Formula & Symmetry & System & Functional & Remark & Calculated min. direct gap [eV] & experiment \\
\hline
chalcopyrite copper thiogallate & - & structure from r2SCAN relaxation & DD-r2SCANH with spin-orbit coupling & - & 2.23 & band gap = 2.4 eV (chalcopyrite, direct) \\
CdEuGeS$_{4}$ & Ama2 & structure from r2SCAN relaxation & HISS & - & 2.75 & band gap = 2.5 eV (orthorhombic) \\
spinel MnCr2S4 & Fd-3m & - & B3LYP & - & 2.86 & - \\
trigonal trimagnesium dibismuthide & - & - & r2SCAN+D3 & - & 0.52 & - \\
monoclinic germanium monophosphide & - & geometry optimized at the r²SCAN+rVV10 level & G₀W₀@PBE & - & 1.27 & band gap = 0.9 eV \\
lithium zinc nitride (LiZnN) & F$\bar{4}$3m & structure from r2SCAN relaxation & G₀W₀@HSE06 & - & 2.37 & band gap = 1.91 eV (at an unstated temperature) \\
inverse spinel cobalt gallate & Imma & at the r2SCAN+U geometry & G₀W₀@r2SCAN+U & - & 2.69 & - \\
YAlO3 & Pnma & - & DFT-HSE06 & - & 7.45 & - \\
dimercury difluoride (HgF) & I4/mmm & - & DFT-HSE06 & - & 3.88 & - \\
BiRbGeS$_{4}$ & P2$_{1}$/c & geometry optimized at the r²SCAN+rVV10 level & evGW0 & - & 3.23 & - \\
minium (trilead tetraoxide) & - & - & DFT-r2SCAN & - & 1.57 & - \\
kesterite copper zinc tin sulphide & - & structure from r2SCAN relaxation & r2SCAN0 & - & 2.18 & - \\
wurtzite magnesium telluride & - & - & HSEsol & - & 3.28 & band gap = 3.49 eV (β, wurtzite, direct) \\
elpasolite caesium sodium bismuth chloride & - & geometry optimized at the r²SCAN+rVV10 level & an optimally tuned hybrid with spin-orbit coupling & - & 5.53 & - \\
β-CdTeO3 & Pnma & on the r2SCAN structure & G₀W₀@r2SCAN, plus r2SCAN's shift by spin-orbit coupling & - & 4.42 & - \\
hexagonal dicerium trioxide & - & at the r2SCAN+U geometry & r2SCAN0 & - & 4.18 & band gap = 2.4 eV \\
In4Se3 & Pnnm & - & DFT-r2SCAN & - & 0.51 & band gap = 0.62 eV (optical measurement) \\
Cd4As2I3 & Pa-3 & - & r2SCAN0 & - & 3.08 & - \\
RbCoF3 & Pm-3m & - & PBE+U & - & 3.60 & - \\
iridium disulphide (IrS$_{2}$) & Pnma & - & DFT-PBEsol & - & 0.63 & optical gap = 0.9 eV (298 K) \\
magnesite (magnesium carbonate) & - & - & DFT-HSE06 & - & 7.77 & - \\
NaAsS$_{2}$ & P2$_{1}$/c & structure from r2SCAN relaxation & r2SCAN0 & - & 2.81 & band gap = 2.23 eV \\
Fe2SiO4 & Pnma & - & revPBE & - & 0.15 & - \\
perovskite dysprosium ferrite & - & - & PBE+D3 & 4f levels left out & 0.52 & DyFeO3 (Pnma): band gap = 2.1 eV (nanostructure) \\
cadmium telluromolybdate (CdMoTeO$_{6}$) & P$\bar{4}$2$_{1}$m & geometry optimized at the r²SCAN+rVV10 level & r2SCANh & - & 4.27 & band gap = 3.59 eV (tetragonal) \\
Ruddlesden-Popper ZrBa$_{2}$S$_{4}$ & - & - & DFT-HSE06 & - & 1.55 & - \\
orthorhombic tritantalum pentanitride & - & - & OFR2 & - & 1.51 & - \\
B1 strontium monoxide & - & structure from r2SCAN relaxation & r2SCAN0 & - & 5.95 & smallest direct gap = 5.79 eV (NaCl structure, 2 K, at X) \\
ZnCo2O4 & Fd-3m & - & vdW-DF-cx & - & 0.78 & ZnCo2O4 (Fd-3m): band gap = 1.3 eV (film, x-ray photoemission and absorption with optical spectroscopy) \\
K2Sn2S5 & C2/c & on the r2SCAN+rVV10 structure & G₀W₀@PBE & - & 2.76 & - \\
pyrite-type manganese disulphide & - & - & r2SCAN0 & - & 3.62 & - \\
W$_{2}$BiErO$_{9}$ & Pnma & - & r2SCANh & 4f levels left out & 4.27 & - \\